Simulation summary

Calculations on the (10-14) surface of W2O7 in R3, No. 146 with r2SCAN yield an E_surf of 0.5 J/m².

Calculations on Ir16Y7AsO48 in Cm, No. 8 with HSE06 yield a calculated band-gap energy of 0.5 eV.

Calculations on Ce6BeO12 in R-3 with PBEsol yield a volume of 14 Å³/atom.

Calculations on Al7As3P2S3 in Pmc21, No. 26 with r²SCAN+rVV10 yield a volume of 22 Å³/atom.

With r²SCAN+rVV10, we obtain for Si2O3Se in C2, No. 5 a magnetic moment per atom of 0.0 μB/atom.

With r²SCAN+rVV10, we obtain for CsLiI2 in Cmc21 a crystal density of 4.15 g/cm³, a signed distance to the hull of all other phases (positive above) of 0 meV/atom and an atomization energy per atom of 2.91 eV atom⁻¹.

Calculations on the (102) surface of Ga3NaGe in P4/mmm, No. 123 with r2SCAN yield an E_surf of 0.5 J/m².

With r2SCAN, we obtain for BeCa2N2 in I4/mmm, No. 139 a formation energy of -1.1 eV atom⁻¹.

With r²SCANh, we obtain for Sn7Ga16GeO40 in Pmm2, No. 25 a calculated band-gap energy of 3.9 eV.

Calculations on Mg3Se2S in C2, No. 5 with DD-r²SCANH with spin-orbit coupling yield an energy by which the lowest direct gap exceeds the band gap with the DD-r2SCANH functional of 0.00 eV.

With r²SCAN+rVV10, we obtain for GaZnMgSbN4 in Pc, No. 7 a volume of 13 Å³/atom.

With r²SCAN+U, we obtain for Zn4FeAlO7 in P2/m an area-weighted mean surface energy from the Wulff construction of 0.46 J/m², a surface area fraction of the dominant form on the equilibrium crystal shape of 39 %, a Wulff shape flatness of 1.49, an equilibrium crystal shape (ECS) elongation of 1.91, a Wulff crystal sphericity of 0.80 and a formation energy ΔE_f for a 5 nm crystallite of -1.810 eV atom⁻¹.

Calculations on CdTl2O2 in R-3m, No. 166 (elements: metals) with r2SCAN yield an energy cost of the most favourable interchange of two atoms of different species of 1.84 eV.

Calculations on In2Mn3Cl8 in C2/m, No. 12 with r²SCAN+rVV10 yield a calculated band-gap energy of 2.9 eV.

With r2SCAN, we obtain for an interstitial carbon atom in Sn2Ni4Ca in I4/mcm, No. 140 a binding energy (BE) of one additional C atom of -1.68 eV, a V(host + one C atom) − V(host) of 13.5 Å³ and a change in total magnetic moment of the cell on adding one C atom of 0.00 μB.

Calculations on the (010) surface of Al2BeCsSbTe3 in C2221, No. 20 with r²SCAN+rVV10 yield a depth of the valence band maximum below the vacuum level in semilocal DFT of 1.30 eV and an electron affinity χ from a semilocal functional of -0.25 eV.

Calculations on Hf12C8As5 in P-6m2, No. 187 with r2SCAN yield a calculated band-gap energy of 0.0 eV.

Experimentally, WBi2O6 (Pca21) has a volume of 13.53 Å³/atom (296 K, diffraction). Calculations on WBi2O6 in C2, No. 5 with r2SCAN yield a volume of 14 Å³/atom.

Calculations on PbGe7O16 in P2, No. 3 with HSE06 yield a magnetic moment per atom of 0.0 μB/atom.

With DD-r²SCANH with spin-orbit coupling, we obtain for HgZnGa3As3Se2 in Cm a calculated band-gap energy of 1.1 eV.

Calculations on Ni3Zr2Si5 in Ibam, No. 72 with r2SCAN yield an average formation energy E_f for a vacancy set of 0.04 eV.

Calculations on Sc5O6 in C2/m with r2SCAN yield a formation energy of -3.4 eV atom⁻¹.

With r²SCAN+rVV10, we obtain for TlAu3Ti6 in P-6m2, No. 187 (remark: the magnetic order is undecided) a largest atom-resolved magnetic moment of 0.45 μB, a μ_0M of 0.00 T, a magnitude of the spin polarisation P at the Fermi energy of 0.00 % and an energy change from FM to the most stable non-FM ordering of -2 meV per magnetic atom.

With RPA, on RPBE's structures, we obtain for the (0001) surface of ZrRh3Au2 in P-3m1 (sites: 2) an adsorption energy of CO in the random phase approximation of -0.16 eV.